Q: What does PET-OMat-S (machine-learned potential) give for rock-salt SrTe in Fm-3m (+1.2% biaxial strain in the (111) plane)?
A: The average volume per atom is 39 Å³/atom.

Q: What does PBE give for rutile ruthenium oxide ((001) biaxial strain, ε = -1.5%)?
A: The average volume per atom is 11 Å³/atom.
As measured, unstrained RuO2 (P42/mnm) has a volume of 10.45 Å³/atom (diffraction).

Task: estimate the MACE-MPA-0+D3(BJ) (machine-learned potential) result for rhombohedral NaTlSe2 in R-3m, #166.
Answer: average volume per atom 25 Å³/atom

Q: What does PET-OMAD-S (machine-learned potential) give for tetragonal SrAg in P4/mmm, #123?
A: The average volume per atom is 28 Å³/atom.
When SrAg (Pnma) is measured, the volume is 31.59 Å³/atom (diffraction).

Q: What does rigid-ion Morse (force field) give for cubic dilithium oxide (Li2O) in Fm-3m, #225?
A: The average volume per atom is 8 Å³/atom.
As measured, Li2O (Fm-3m) has a volume of 8.19 Å³/atom (diffraction).

Q: What does LAK give for SrAu2Si2 in I4/mmm?
A: The average volume per atom is 20 Å³/atom.
When it is measured, the volume is 19.36 Å³/atom (diffraction).

Q: What does PBEsol give for 2H delafossite silver aluminium oxide (external pressure of 2 GPa)?
A: The average volume per atom is 11 Å³/atom.
In the lab, AgAlO2 (P63/mmc) at ambient pressure shows a volume of 11.09 Å³/atom (diffraction).

Q: What does PBEsol give for tetragonal barium molybdate(VI) (external pressure of 6 GPa)?
A: The average volume per atom is 15 Å³/atom.
Measurements on BaMoO4 (I41/a) at ambient pressure find a volume of 16.67 Å³/atom (298 K, diffraction).

Task: estimate the GFN1-xTB (tight binding) result for cubic boron monoarsenide in F-43m, #216 (external pressure of 7.5 GPa).
Answer: average volume per atom 13 Å³/atom
Experiment gives BAs (F-43m) at ambient pressure a volume of 13.63 Å³/atom (diffraction).

Q: What does PET-OMAD-S (machine-learned potential) give for wurtzite lithium iodide?
A: The average volume per atom is 32 Å³/atom.
Experimentally, LiI (Fm-3m) has a volume of 27.00 Å³/atom (diffraction).

Q: What does Stillinger-Weber (force field) give for gallium mononitride (GaN) ((11-20) biaxial strain, ε = +0.8%)?
A: The average volume per atom is 12 Å³/atom.
Experiment gives unstrained GaN (P63mc) a volume of 11.52 Å³/atom (diffraction).

Q: What does PBEsol give for CrB-type calcium monosilicide (external pressure of 4 GPa)?
A: The average volume per atom is 22 Å³/atom.
When CaSi (Cmcm) at ambient pressure is measured, the volume is 24.22 Å³/atom (diffraction).